Computed values

Within GGA-PBE, monoclinic Sn<sub>2</sub>CSi<sub>5</sub> in Pm is found to have a volume of 20.7 Å³ per atom. Within GGA-PBE, 4H-SiC ((0001) biaxial strain, ε = +1.5%) is found to have a volume of 10.8 Å³ per atom. Experiment gives unstrained SiC (R3m) a volume of 10.36 Å³/atom (diffraction). Within SevenNet-0 (machine-learned potential), tetragonal AgTlI<sub>2</sub> in I4/mcm ((001) biaxial strain, ε = -1%) is found to have a volume of 35.2 Å³ per atom. Measurements on unstrained AgTlI2 (I4/mcm) find a volume of 33.30 Å³/atom (diffraction). Zr2CrN in P63/mmc was studied in GGA-PBEsol, where its volume equals 15.1 Å³ per atom. rhombohedral Sc<sub>3</sub>InN<sub>4</sub> in R-3m (under uniaxial strain of -3% in the [0001] direction) was studied in PET-OMAD-S+D3(BJ) (machine-learned potential), where its volume equals 11.0 Å³ per atom. Within SevenNet-l3i5 (machine-learned potential), trigonal MgCdTe<sub>2</sub> in P3m1 (at 8 GPa) is found to have a volume of 30.3 Å³ per atom. monoclinic Ge<sub>2</sub>Sb<sub>2</sub>Te<sub>5</sub> in Cm was studied in CHGNet 0.3.0 (machine-learned potential), where its volume equals 31.3 Å³ per atom. orthorhombic Ba<sub>2</sub>SrTi<sub>3</sub>O<sub>9</sub> in Amm2 (under uniaxial strain of -0.75% in the [100] direction) was studied in GGA-PBE, where its volume equals 13.1 Å³ per atom. Within PET-OMat-S (machine-learned potential), rhombohedral TiTaCSi in R3m is found to have a volume of 13.6 Å³ per atom. tetragonal MgZn<sub>3</sub>O<sub>4</sub> in I-42m ((100) biaxial strain, ε = +1.5%) was studied in GGA-PBE, where its volume equals 12.4 Å³ per atom. Within PET-MAD-S 1.6 (machine-learned potential), K2TeBr6 in P4/mnc is found to have a volume of 34.2 Å³ per atom. Experiment gives K2TeBr6 (Fm-3m) a volume of 34.47 Å³/atom (diffraction). Within SevenNet-0 (machine-learned potential), thortveitite-type Mn<sub>2</sub>P<sub>2</sub>O<sub>7</sub> is found to have a volume of 11.9 Å³ per atom. Measurements on it find a volume of 11.45 Å³/atom (diffraction). Within GGA-PBEsol, rhombohedral VNbC<sub>2</sub> in R-3m is found to have a volume of 10.0 Å³ per atom. Within GGA-PBEsol, monoclinic TaNbNi<sub>2</sub>Al<sub>4</sub> in Cm (at 7.5 GPa) is found to have a volume of 13.8 Å³ per atom. AgCuF2 in P4/mmm was studied in GGA-PBE, where its volume equals 14.1 Å³ per atom. Within PET-OMAD-S (machine-learned potential), Be2Zn2STe3 in Cm is found to have a volume of 22.6 Å³ per atom.